DFT results

Calculations on trigonal KAlMo2O8 (space group P-3m1) (under 3 GPa pressure) with HSE06@PBE yield a computed band gap of 5.75 eV. With GGA-PBE, we obtain for MnFe2CoNi8 (space group Pmm2) (-1.2% uniaxial strain along [010]) a computed band gap of 0.00 eV. Measurements on unstrained TiH2 (phase not stated) find a band gap of 0 eV (a metal, no gap). With revPBE, we obtain for epsilon-TiH2 (space group I4/mmm) (under biaxial strain of +1% in the (110) plane, other dimensions fixed) a computed band gap of 0.00 eV. Calculations on orthorhombic Sc2InN3 (space group Immm) (uniaxial strain ε = -3.6% along [100]) with GGA-PBE yield a computed band gap of 0.94 eV. Calculations on orthorhombic ZnTiO2Cl2 (space group Pmm2) with PBEsol0 yield a computed band gap of 4.20 eV. Calculations on orthorhombic Pt5CoAl6 (space group Cmmm) with GGA-PBE yield a computed band gap of 0.00 eV. Calculations on trigonal HgZnO2 (space group P3m1) with B3LYP yield a computed band gap of 0.00 eV. Calculations on trigonal Ge2SbGaSe5 (space group P3m1) with r²SCAN+rVV10 (remark: doubtful: the gap is so narrow that the bands may be crossed or inverted) yield a computed band gap of 0.03 eV. Calculations on monoclinic PdCu5Sn2 (space group Pm) (uniaxial strain ε = -1% along [100]) with AM05 yield a computed band gap of 0.00 eV. Experiment gives unstrained CaF2 (Fm-3m) a band gap of 12.0 eV (approximate value). With HSE06@PBE, we obtain for alpha-CaF2 (uniaxial strain ε = +1% along [001]) a computed band gap of 9.43 eV. With PBE0, we obtain for orthorhombic V3GeTe5Se (space group Fmm2) (sheared by +4.5% between the [010] and [001] axes) a computed band gap of 1.32 eV. With HSE, we obtain for hexagonal TiGeC2 (space group P63mc) (under 6 GPa pressure) a computed band gap of 1.91 eV. In the lab, unstrained SiO2 (quartz, P3121) shows a band gap of 9.0 eV (approximate). Calculations on SiO2 (space group P6222) (+3% biaxial strain in the (11-20) plane, other dimensions held) with GGA-PBE yield a computed band gap of 5.02 eV. Calculations on monoclinic SnGe4Te5 (space group Cm) ((001) in-plane biaxial strain of +2.4%) with HSE06@PBE (remark: doubtful: the step to a band edge, which was taken from another method's bands, may not hold here) yield a computed band gap of 0.84 eV. With HSE, we obtain for TiGeO4 (space group Pmmm) (+1% uniaxial strain along [100]) a computed band gap of 2.91 eV. With GW (G₀W₀@PBE), we obtain for orthorhombic ScGaAlN3 (space group Imm2) a computed band gap of 2.94 eV. Calculations on CsBiF6 (space group R-3) with DFT-LDA yield a computed band gap of 3.00 eV. As measured, unstrained NiAs2 (β, rammelsbergite, marcasite type, Pnnm) has a band gap of 0.05 eV (ceramic, thermal gap, approximate, from data at 400-500 K, resistivity vs temperature). With r²SCAN+rVV10, we obtain for rammelsbergite (NiAs2) ((001) in-plane biaxial strain of -0.8%) a computed band gap of 0.00 eV. With PBE0+D4, we obtain for monoclinic Ca5CdO6 (space group Cm) (uniaxial strain ε = -0.75% along [100]) a computed band gap of 4.51 eV. Calculations on monoclinic CoNi2Cu (space group P2/m) with optB88-vdW yield a computed band gap of 0.00 eV. With GGA-PBE, we obtain for tetragonal W2Nb2C3 (space group I4/mmm) a computed band gap of 0.00 eV. Calculations on a two-dimensional structure of CoCl2 (uniaxially strained by +1.5% along a shortest lattice vector) with HSE03 yield a computed band gap of 3.59 eV. Experimentally, Ba2ZrTiO6 (alloy, Pm-3m) at ambient pressure has a band gap of 3.3 eV (diffuse reflectance). Calculations on cubic Ba2ZrTiO6 (space group Fm-3m) (under 10 GPa pressure) with GW (G₀W₀@PBE) yield a computed band gap of 3.87 eV. Calculations on rhombohedral VGe2Sb (space group R3m) with r²SCAN+rVV10 yield a computed band gap of 0.00 eV. With GGA-PBE, we obtain for rhombohedral RuCo4Si10 (space group R-3m) (uniaxial strain ∥ [0001]: +3%, transverse dimensions constant) a computed band gap of 0.00 eV. Experimentally, Si0.5Ge0.5 (alloy, amorphous) has an optical gap of 1.43 eV (film, hydrogenated a-Si,Ge:H, about 50 at.% Ge, magnetron sputtered, Tauc plot). Calculations on trigonal SiGe (space group P3m1) ((0001) in-plane biaxial strain of -0.75%) with GGA-PBEsol yield a computed band gap of 0.43 eV. Calculations on monoclinic PdWSe4 (space group P2/m) with vdW-DF-cx yield a computed band gap of 0.00 eV. As measured, unstrained ZnS (8H, P63mc) has a band gap of 3.83 eV. With HSE06@PBE, we obtain for 8H-ZnS (space group P63mc) (uniaxial strain ∥ [0001]: +4.5%, transverse dimensions constant) a computed band gap of 2.82 eV. Calculations on cubic Sr2HfZrO6 (space group Fm-3m) (under 5 GPa pressure) with GGA-PBE yield a computed band gap of 3.69 eV. As measured, unstrained CdMnTe2 (alloy, F-43m) has a band gap of 2.2 eV (293 K, optical absorption edge). Calculations on orthorhombic CdMnTe2 (space group Cmmm) ((100) in-plane biaxial strain of +2%) with PBE0 yield a computed band gap of 0.00 eV. With r²SCAN, we obtain for Ag6CS (space group P-6m2) a computed band gap of 0.00 eV. Calculations on Sn4SiGeN8 (space group Pm) with r²SCAN yield a computed band gap of 1.28 eV.